Computed values

compound & symmetry & experimental value & theory & calculated electronic band gap [eV] \\
\hline
SrCuTe2 & P2_1/c, monoclinic & - & DFT (r2SCAN) & 0.00 \\
Mg2VN3 & Cc, monoclinic & - & hybrid DFT (HSE06) & 2.74 \\
CuGa3As2Se2 & P-4m2, tetragonal & - & DFT (r2SCAN) & 0.30 \\
KMoN2 & I-42d & - & hybrid DFT (HSE06) & 0.00 \\
Ca3Ti2O7 & Cmc2_1, orthorhombic & band gap 3.94 eV (single crystal, 300 K, optical absorption) & hybrid DFT (HSE06) & 4.09 \\
Zn3TeS2 & Cc, monoclinic & - & DD-r2SCANH with spin-orbit coupling & 2.96 \\
Zn3Ti2O7 & Cmc2_1, orthorhombic & - & hybrid DFT (HSE06) & 4.25 \\
Sr15Sc32SnO64 & Fmm2 & - & hybrid DFT (HSE06) & 3.06 \\